| compound | space group | case | method | remark | result | measured |
|---|---|---|---|---|---|---|
| Co3ScB | Pm-3m | - | r2SCAN | - | volume per atom 11.2 Å3/atom | - |
| La4O5Te | I-4m2 | - | HSE06 | - | computed energy gap 2.09 eV | - |
| cubic Sr2Si | Fm-3m | - | HSE06 | without LO-TO splitting | ω_max(Γ) 184 cm⁻¹ | - |
| Co2TeO6 | P-31m | temperature: 300 | Boltzmann equation in PET-MAD, on a structure that the potential relaxed and DFT didn't | - | ratio of coherences' conductivity κC to total lattice thermal conductivity at 300 K (Boltzmann equation, machine-learned force field) 1 %; relative contribution of four-phonon processes to the scattering of heat-carrying modes at 300 K, from the Boltzmann transport equation with a machine-learned potential 2 %; phonon MFP at 50% of cumulative κL at 300 K from the Boltzmann transport equation with an MLIP 77.2 nm | - |
| L12 Ga3Sc | Pm-3m | - | linear response in PBEsol | - | electron-phonon coupling strength 0.53 | electron–phonon coupling constant 0.45 (by McMillan's formula, inverted McMillan formula from Tc and the Debye temperature) |
| Ti2KOS2 | P4/mmm | - | r2SCAN | - | magnetic moment 0.00 Bohr magnetons per atom | - |
| Pd2Ca2Li | Immm | - | PBEsol | - | electrical resistivity of a square nanowire 8 nm wide at 300 K 13.1 μΩ-cm | - |
| Sn2LuCsO6 | P6_3/mcm | - | HSE06 | - | computed energy gap 4.40 eV | - |
| RaNaF3 | P4/mbm | - | r2SCAN+rVV10 | - | ε(0) 19.4 | - |
| CaAu | Pm-3m | - | r2SCAN | - | enthalpy of formation -0.81 eV atom⁻¹ | - |
| Ga2ZrMg | P4/mmm | - | phonons alone in r2SCAN, at 300 K | - | r2SCAN electron mean free path at 300 K 17.0 nm | - |
| Ag2CO3 | P21/m | - | r2SCAN+D4 | - | enthalpy of formation -0.87 eV atom⁻¹ | formation enthalpy -505 kJ/mol (298 K) |
| KAsF6 | R3m | - | r2SCAN+rVV10 | - | enthalpy of formation -2.65 eV atom⁻¹ | - |
| Ba2CsBr4Cl | I4/mcm | - | r2SCAN, of the electrons alone | - | double refraction 0.044; RI 1.769 | - |
| AlSb | - | - | an optimally tuned hybrid (PBE-based, with a spin-orbit correction) | - | offset of the lowest direct gap above the band gap, calculated with the optimally tuned hybrid 0.54 eV | - |
| HgInSb | P63/mmc | - | r2SCAN+rVV10 | - | lowest plasma frequency ωp along any direction 2.86 eV; max. eigenvalue of the ωp tensor 4.17 eV; rms Fermi velocity 7.95 10⁵ m/s; ρλ figure of merit 30.5 10⁻¹⁶ Ω m²; product of bulk resistivity and mean free path along the most favourable axis 26.5 10⁻¹⁶ Ω m²; highest ρλ among the transport axes 44.1 10⁻¹⁶ Ω m² | - |
| ScSbTe | P4/nmm | - | r2SCAN | - | electron-phonon resistivity at 300 K 22.3 μΩ-cm | - |
| Sn2ClF3 | P2_13 | - | r2SCAN+rVV10 | - | volume per atom 19.1 Å3/atom | Sn2ClF3 (P212121): volume 20.39 Å³/atom (diffraction) |
| Pb3Li8 | R-3m | - | r2SCAN | - | enthalpy of formation -0.40 eV atom⁻¹ | - |
| SrTl3 | Fm-3m | wavelength: 532, thickness: 10 | PBEsol, from the optical spectrum | - | plasma frequency ωp of the free electrons 5.99 eV | - |
| Zn5Li4Si3 | P-6m2 | wavelength: 633, thickness: 10 | PBEsol, for the best-conducting or the mean polarisation | - | ħω_p of the lowest plasmon (most conductive polarisation or polarisation average) 14.28 eV | - |
| LiKO | P4/nmm | - | a calculation of effective masses (r2SCAN on HSE06's structure, without spin-orbit coupling) | - | average hole effective mass 2.79 m0; electron density-of-states effective mass 0.55 m0; minimum directional electron effective mass 0.45 m0; m*e along the heaviest axis 0.64 m0; CB to CB+1 separation ΔE at the CBM k-point 1.31 eV; hole density-of-states effective mass 6.39 m0 | - |
| Rh2Y3Si3 | Cmcm | - | r2SCAN+rVV10 | - | enthalpy of formation -1.07 eV atom⁻¹ | - |
| CuPS | Pnma | - | r2SCAN | - | enthalpy of formation -0.30 eV atom⁻¹ | - |
| RhLuF6 | R-3 | - | r2SCAN | - | enthalpy of formation -3.05 eV atom⁻¹ | - |
| CaO2H2 | P-3m1 | - | r2SCAN+rVV10 | - | enthalpy of formation -2.05 eV atom⁻¹ | formation enthalpy -986.09 kJ/mol (portlandite, 298 K) |
| La2CN2F4 | R-3m | - | HSE06 | - | computed direct band gap 4.93 eV | - |
| Zr5Sn2N3 | R-3m | - | r2SCAN+rVV10 | - | volume per atom 16.0 Å3/atom | - |
| ZnNiC4N4 | I-4m2 | - | r2SCAN | without LO-TO splitting | ω_max(Γ) 2262 cm⁻¹ | ZnNiC4N4 (P42/mcm): highest zone-centre phonon 2214 cm⁻¹ (powder, Raman spectroscopy) |
| Bi2O2S | P-3 | - | a learned potential, harmonic, on a structure that the potential relaxed and DFT didn't | - | lowest Γ-point optical phonon frequency from a machine-learned potential (negative if imaginary) 29 cm⁻¹; ω_max(Γ) (MLIP, no LO-TO splitting) 549 cm⁻¹; phonon ω_min over cell-doubling q (ML potential, < 0 if imaginary) 10 cm⁻¹; wavenumber of the largest imaginary mode from a machine-learned force field (written as negative, 0 if absent) 0 cm⁻¹; maximum phonon frequency (machine-learning potential) 566 cm⁻¹; average vibrational frequency calculated with a machine-learned force field 212 cm⁻¹ | - |
| LaTe2 | P4/nmm | - | r2SCAN+rVV10 | - | volumetric mass density 6.86 g/cm³; energy relative to the most stable decomposition products -24 meV/atom; cohesive energy of the solid 4.72 eV atom⁻¹; density of states at the Fermi level 0.19 per eV per atom | density 6.82 g/cm³ (Fe2As structure) |
| BiRhAc | F-43m | - | r2SCAN+rVV10 | - | magnetic moment 0.26 Bohr magnetons per atom | - |